With r2SCAN, we obtain for trigonal MgCd2O3 (space group P-3m1) a computed direct gap Eg,dir of 1.205 eV.

Calculations on GeSe2 (space group C2221) (on the lattice of SiSe2) with r2SCAN-L yield a computed direct gap Eg,dir of 1.397 eV. In experiments on unstrained GeSe2 (P21/c), the band gap is 2.5 eV (crystalline).

With HSE06, we obtain for rhombohedral ordered Si0.5Ge0.5 (space group R-3m) ((0001) biaxial strain, ε = +1.5%) a computed direct gap Eg,dir of 0.982 eV.

Calculations on monoclinic calcium metavanadate (CaV2O6) (space group C2/m) with HSE06 yield a computed direct gap Eg,dir of 4.680 eV.

Calculations on monoclinic ordered Ba0.5Sr0.25Ca0.25Te (space group P2/m) with TASK yield a computed direct gap Eg,dir of 2.914 eV.

Calculations on orthorhombic Rb2PtSe2 (space group Immm) with DD-RSH-CAM yield a computed direct gap Eg,dir of 3.354 eV.

Calculations on tetragonal NaScO2 (space group I-42d) with optB88-vdW yield a computed direct gap Eg,dir of 4.074 eV.

With HSE06, we obtain for orthorhombic RbMg3ZnPAs2 (space group Pmm2) (using the CsMg3ZnPAs2 cell parameters) a computed direct gap Eg,dir of 1.800 eV.

With MS0, we obtain for monoclinic RbNaZnS2 (space group C2/c) a computed direct gap Eg,dir of 3.122 eV.

Calculations on trigonal BeZn3Te4 (space group P3m1) with HSE06 yield a computed direct gap Eg,dir of 2.548 eV.

With SCAN0, we obtain for trigonal ordered Sn0.25Si0.75 (space group P-3m1) (at 3 GPa) a computed direct gap Eg,dir of 1.526 eV.

Calculations on MgLa2GeO6 (space group R-3) with HSE06 yield a computed direct gap Eg,dir of 6.229 eV.

With HSE06, we obtain for tetragonal BeMg3Te4 (space group I-42m) a computed direct gap Eg,dir of 3.234 eV.

With PBEsol, we obtain for zinc-blende CdSe (space group F-43m) (+1% uniaxial strain along [110]) a computed direct gap Eg,dir of 0.414 eV. When unstrained CdSe (sphalerite, F-43m) is measured, the band gap is 1.7 eV (300 K, direct).

With TPSSh, we obtain for monoclinic BaPtAs2O8 (space group C2/m) a computed direct gap Eg,dir of 2.867 eV.

Calculations on orthorhombic nitrosyl fluoride (NOF) (space group P212121) (at 1.5 GPa) with M11-L (remark: doubtful: the cells may differ in a second way, such as a distortion that only some of them made, so their differences needn't come from the stated change) yield a computed direct gap Eg,dir of 3.377 eV.

Calculations on monoclinic zirconium molybdate (space group C2/c) (+1% uniaxial strain parallel to [100]) with PBEsol yield a computed direct gap Eg,dir of 2.996 eV.

With PBEsol, we obtain for orthorhombic Mg3SSe2 (space group Immm) ((001) biaxial strain, ε = +2%) a computed direct gap Eg,dir of 2.049 eV.

Calculations on černýite (copper cadmium tin sulfide) with HSE06 yield a computed direct gap Eg,dir of 1.189 eV. In experiments on Cu2CdSnS4 (I-42m), the band gap is 1.24 eV (stannite, 300 K, direct, average or recommended value).

Calculations on GeSi3 (space group R3m) with GW (G0W0@HSE06) yield a computed direct gap Eg,dir of 2.086 eV.

With HSE06, we obtain for ScGa2AlN4 (space group P-4m2) (-3% biaxial strain in the (110) plane) a computed direct gap Eg,dir of 3.885 eV.

Calculations on tetragonal InAl2P2Sb (space group I-4m2) with r2SCANh yield a computed direct gap Eg,dir of 1.801 eV.

Calculations on trigonal MgZn2O3 (space group P31m) with HSE06 yield a computed direct gap Eg,dir of 3.252 eV. Measurements on MgZn2O3 (alloy, P63mc) find a band gap of 3.99 eV (film, optical transmission).

Calculations on rhombohedral Pb4CdS5 (space group R-3m) with HSE06 yield a computed direct gap Eg,dir of 0.974 eV.